{"formula": "WMoS₂Se₂", "sg": "P3m1", "case": "substitutional Fe impurity at the Mo site (Fe(Mo)), 1-in-4 replacement", "xc": "PBE+D3(BJ)", "total magnetic moment per cell [Bohr magnetons]": 2.005, "largest on-site spin moment [Bohr magnetons]": 1.766}
{"formula": "NiFe (100)", "sg": "C2", "case": "6.0-Å-thick slab", "xc": "DFT-PBEsol", "magnetic moment [μB/atom]": 1.7}
{"formula": "Nb₂AsP (010)", "sg": "Imm2", "case": "6.8-Å-thick slab", "xc": "DFT-r2SCAN", "DOS near EF (about ±0.2 eV) [states/eV per atom]": 0.504}
{"formula": "SnSiO₄", "case": "thin film exposing the (100) face, ca. 9 Å thick, in the ordered crystal's own setting, outermost O sites occupied by Se", "xc": "DFT-PBE", "average nearest-neighbor distance [Å]": 1.907, "distance between the outermost atomic planes [Å]": 11.14, "shortest interatomic distance between a substituted site and the remainder of the film [Å]": 2.302}
{"formula": "hexagonal CdSe (10-10)", "case": "3.7-Å-thick slab", "xc": "DFT-PBE", "remark": "doubtful: it includes the strain energy of another functional's geometry", "γ_surf [J/m2]": 0.2}
{"formula": "CdSbS₂Br", "sg": "C2/m", "experiment": "volume 24.56 Å³/atom (293 K, diffraction)", "xc": "MACE-MPA-0+D3(BJ) (machine-learned potential)", "volume per atom [Å^3/atom]": 25}
{"formula": "Heusler Co₂MnSi (110)", "sg": "Fm-3m", "case": "5.9-Å-thick slab", "experiment": "bulk Co2MnSi (full-Heusler, Fm-3m): band gap 0 eV (metallic, no gap)", "xc": "DFT-PBE", "theoretical band gap Eg [eV]": 0.0}
{"formula": "KNaTe", "sg": "Pnma", "case": "neutral Te vacancy (V(Te)), 24-atom host supercell, chemical potentials taken from the elemental phases", "xc": "WC", "formation energy E_f [eV]": 3.9}